Computed values

Crystal, Symmetry, Theory, Mean atomic volume [Å3/atom], experimental value
PdSn2, "Cmce, orthorhombic", DFT-r2SCAN, 22.1, PdSn2 (I41/acd): volume 21.37 Å³/atom (diffraction)
CsHf2PTe2, "P-3m1, trigonal", r2SCAN+rVV10, 27.2, -
HfNi4Cu, "F-43m, cubic", DFT-r2SCAN, 12.2, -
NaTh2S3, "P-3m1, trigonal", DFT-r2SCAN, 23.8, -
TiTa2W3Re4, "R-3m, rhombohedral", DFT-r2SCAN, 15.7, -
BaPd4AlSi2, "P4/mmm, tetragonal", DFT-r2SCAN, 19.0, -
KLiTa4Te3, "P4/mmm, tetragonal", DFT-r2SCAN, 24.7, -
Na3La8CuNb4O24, "P-1, triclinic", DFT-r2SCAN, 13.7, -
GdAl23GeSi5O48, "P1, triclinic", DFT-r2SCAN, 9.7, -
Sc5ZrN4, "P6_3/mmc, hexagonal", r2SCAN+rVV10, 13.8, -
Ba2InAs2F, "I-42d, tetragonal", r2SCAN+rVV10, 28.4, -
LiCuSiS3, "P2_1, monoclinic", r2SCAN+rVV10, 18.2, -